{"formula": "CdO (cadmium(II) oxide)", "sg": "Fm3̄m, #225", "case": "6 GPa", "xc": "DFT-PBE", "cell volume per atom [Å3/atom]": 13.2, "lab value": "CdO (Fm-3m) at ambient pressure: volume = 12.94 Å³/atom (diffraction)"}
{"formula": "Heusler AlHfPd₂", "xc": "DFT-r2SCAN", "density of states N(E) averaged over approximately EF ± 0.2 eV [states/eV per atom]": 0.552, "average vF [10⁵ m/s]": 4.905}
{"formula": "CdMg₂", "sg": "Fm3̄m, #225", "xc": "PET-MAD-S 1.6 (machine-learned potential)", "cell volume per atom [Å3/atom]": 25.4}
{"formula": "RbS₂Y", "sg": "R3̄m, #166", "xc": "DFT-PBEsol", "formation energy per atom [eV per atom]": -1.91}
{"formula": "NSc₄Se₃", "sg": "Pm3̄m, #221", "xc": "DFT-r2SCAN", "density of states N(E) averaged over approximately EF ± 0.4 eV [states/eV per atom]": 0.425}
{"formula": "cubic tripotassium bismuthide", "case": "1.5 GPa", "xc": "LDA (VWN)", "me* [m_0]": 0.06}
{"formula": "L12 Pd₃Ti", "case": "+0.8% strain applied along the [001] axis", "xc": "MEAM (force field)", "cell volume per atom [Å3/atom]": 14.9, "lab value": "unstrained Pd3Ti (Pm-3m): volume = 13.94 Å³/atom (diffraction)"}
{"formula": "Al₄AsPSb₂", "sg": "I4̄2m, #121", "xc": "PET-OMat-S+D3(BJ) (machine-learned potential)", "formation energy per atom [eV per atom]": -0.23}
{"formula": "N₂Sr₂Zn", "sg": "I4/mmm, #139", "case": "biaxially strained by +2.25% in the (001) plane, cell otherwise fixed", "xc": "RPBE", "remark": "doubtful", "hole effective mass (harmonic mean over directions) [m_0]": 0.848}
{"formula": "AlN₂Sb", "sg": "R3̄m, #166", "xc": "DFT (LDA)", "cell volume per atom [Å3/atom]": 11.4}
{"formula": "InZnSb", "sg": "P4/nmm", "case": "on the lattice of NaZnSb", "xc": "PBEsol+D3(BJ)", "density of states N(E) averaged over approximately EF ± 0.2 eV [states/eV per atom]": 0.373}
{"formula": "Ti₂W₃", "sg": "I4/mmm, #139", "xc": "SevenNet-0 (machine-learned potential)", "formation energy per atom [eV per atom]": -0.12}